First-principles data

Calculations on tetragonal RhCo4Ga5 (space group P4/mmm) (+1% uniaxial deformation along [001]) with PBEsol yield a unit-cell edge length a of 2.876 Å, a lattice constant c of 14.37 Å, a mass per unit volume of 9.602 g/cc, an average nearest-neighbour interatomic distance of 2.477 Å, a shortest Ga–neighbor distance in the first coordination shell of 2.461 Å and a d_max from Ga to its first coordination shell of 3.161 Å. Calculations on C18H4Cl4N4S4 (space group P-1) (at 2 GPa) with HSE06+D3 yield a unit-cell edge length a of 5.924 Å, a lattice parameter b of 7.423 Å, a lattice constant c of 10.15 Å, a mass per unit volume of 2.123 g/cc, an average nearest-neighbour interatomic distance of 1.363 Å and a shortest Cl–neighbor distance in the first coordination shell of 1.700 Å. Experiment gives C18H4Cl4N4S4 (P-1) a = 6.1, b = 7.63, c = 10.25 Å (single crystal, single-crystal X-ray diffraction, on the paper's own axes). With HSE06+D3, we obtain for C24H16S2 (space group P21/c) (at 1 GPa) a unit-cell edge length a of 5.942 Å, a lattice parameter b of 7.287 Å, a lattice constant c of 18.41 Å, a mass per unit volume of 1.577 g/cc, an average nearest-neighbour interatomic distance of 1.201 Å and a shortest C–neighbor distance in the first coordination shell of 1.082 Å. Experimentally, C24H16S2 (P21/c) has a = 6.148, b = 7.535 Å (single crystal, 293 K, single-crystal X-ray diffraction, on the paper's own axes). Calculations on orthorhombic C26H18N4Ni (space group Cmc21) (under 4 GPa pressure) with r2SCAN+rVV10 yield a unit-cell edge length a of 19.91 Å, a lattice parameter b of 12.33 Å, a lattice constant c of 6.201 Å, a mass per unit volume of 1.943 g/cc, an average nearest-neighbour interatomic distance of 1.167 Å and a shortest N–neighbor distance in the first coordination shell of 1.319 Å. In experiments on C26H18N4Ni (Cmc21), a = 20.428, b = 12.905, c = 6.973 Å (150 K, diffraction, on the paper's own axes). Calculations on monoclinic Pb2Cd2SSe3 (space group Cm) (under 1.5 GPa pressure) with HSE06 yield a unit-cell edge length a of 13.65 Å, a lattice parameter b of 4.123 Å, a lattice constant c of 7.149 Å, a mass per unit volume of 7.615 g/cc, an average nearest-neighbour interatomic distance of 2.843 Å and a shortest S–neighbor distance in the first coordination shell of 2.766 Å. Calculations on a freestanding sheet of Ge2SSe3 with r²SCAN yield a unit-cell edge length a of 3.560 Å, a lattice parameter b of 6.157 Å, an average nearest-neighbour interatomic distance of 2.489 Å and a separation of the outermost nuclei along the surface normal of 3.008 Å. Calculations on orthorhombic V2MoO8 (space group Cmm2) with r²SCAN yield a unit-cell edge length a of 3.655 Å, a lattice parameter b of 19.21 Å, a mass per unit volume of 3.783 g/cc, an average nearest-neighbour interatomic distance of 1.729 Å and a d_max from Mo to its first coordination shell of 1.902 Å. In experiments on it, a = 3.62, b = 19.4, c = 4.13 Å (diffraction, on the paper's own axes). Calculations on K2MnCl4Br2 (space group I4/mmm) (-1.2% uniaxial strain along [001]) with PBEsol yield a unit-cell edge length a of 6.945 Å, a lattice constant c of 9.695 Å, a mass per unit volume of 3.087 g/cc, an average nearest-neighbour interatomic distance of 2.560 Å, a shortest Br–neighbor distance in the first coordination shell of 2.431 Å and a d_max from Br to its first coordination shell of 2.431 Å. With PBEsol, we obtain for tetragonal Mn3Pt (space group P-4m2) a unit-cell edge length a of 3.662 Å, a lattice constant c of 3.752 Å, a mass per unit volume of 11.88 g/cc, an average nearest-neighbour interatomic distance of 2.571 Å, a shortest Pt–neighbor distance in the first coordination shell of 2.571 Å and a d_max from Pt to its first coordination shell of 2.673 Å. Calculations on tetragonal Hf5Te4 (space group I4/m) with r²SCAN yield a unit-cell edge length a of 10.71 Å, a lattice constant c of 3.795 Å, a mass per unit volume of 10.70 g/cc and an average nearest-neighbour interatomic distance of 2.926 Å. Calculations on HgZn3STe3 (space group R3m) with r²SCAN yield a unit-cell edge length a of 4.277 Å, a lattice constant c of 42.19 Å, a mass per unit volume of 6.050 g/cc, an average nearest-neighbour interatomic distance of 2.561 Å, a shortest Zn–neighbor distance in the first coordination shell of 2.325 Å and a d_max from Zn to its first coordination shell of 2.632 Å. With PBEsol, we obtain for monoclinic Y2Mn2CSi2 (space group C2/m) (FM) a unit-cell edge length a of 10.50 Å, a lattice parameter b of 3.822 Å, a lattice constant c of 6.772 Å, a mass per unit volume of 5.536 g/cc, an average nearest-neighbour interatomic distance of 2.158 Å and an angle β between the conventional lattice vectors a and c of 128.3 deg.